Calculated properties

We ran M06-SX on Heusler TaCo2Al and found that its theoretical band gap is 0.00 eV. When tetragonal Ag2AuTlTiS4 (P-42m, no. 111) is calculated with DFT-PBEsol, the transverse speed of sound in a polycrystal is 1.139 km/s and the elastic Debye temperature is 132.9 K. When orthorhombic CoNi2IrAl4 (Pmmm, no. 47) is calculated with DFT-HSE06, the formation energy is -0.75 eV/atom. When tetragonal In (I4/mmm, no. 139) (+1% [001] uniaxial strain) is calculated with DFT (LDA), the theoretical band gap is 0.00 eV. In the lab, unstrained In (I4/mmm) shows a band gap of 0 eV (a metal, no gap). We ran DFT-PBEsol on MoAlB4 (P6/mmm) and found that its resistivity times mean free path, ρλ (in the basal plane) is 8.653 10⁻¹⁶ Ω m², its resistivity times mean free path, ρλ (along c) is 8.329 10⁻¹⁶ Ω m², its Poisson's ratio (Hill average) is 0.251, its longitudinal speed of sound in a polycrystal is 8.951 km/s, its transverse speed of sound in a polycrystal is 5.164 km/s and its elastic Debye temperature is 835.3 K. When AlInSbBi (Pmm2) (-0.8% biaxial strain in the (010) plane) is calculated with DFT-r2SCAN, the volume is 33.3 Å³/atom. We ran MACE-MPA-0 (machine-learned potential) on monoclinic SrH2CaO2BrCl (Cm, no. 8) and found that its shear modulus (Hill average) is 7.42 GPa, its Young's modulus (Hill average) is 20.21 GPa, its Poisson's ratio (Hill average) is 0.363, its longitudinal speed of sound in a polycrystal is 3.418 km/s, its transverse speed of sound in a polycrystal is 1.587 km/s and its elastic Debye temperature is 197.6 K. When tetragonal CuGa2S4 (I-4, no. 82) is calculated with DFT-PBEsol, the formation energy is -0.54 eV/atom. When tetragonal LaCuGa6 (P4/mmm, no. 123) is calculated with DFT-r2SCAN, the density of states within about 0.2 eV of the Fermi level is 0.209 states/eV per atom. We ran DFT-HSE06 on tetragonal WO3 (P4/ncc) (-3% uniaxial strain along [110]) and found that its volume is 13.3 Å³/atom. In experiments on unstrained WO3 (P4/ncc), the volume is 13.74 Å³/atom (diffraction). We ran DFT-r2SCAN on tetragonal CaMg2Hg2 (I4/mmm, no. 139) (remark: without LO-TO splitting) and found that its highest zone-center phonon frequency is 267 cm-1. We ran PET-OMat-S (machine-learned potential) on cubic Tl2MoCl6 (Fm-3m, no. 225) and found that its volume is 28.5 Å³/atom.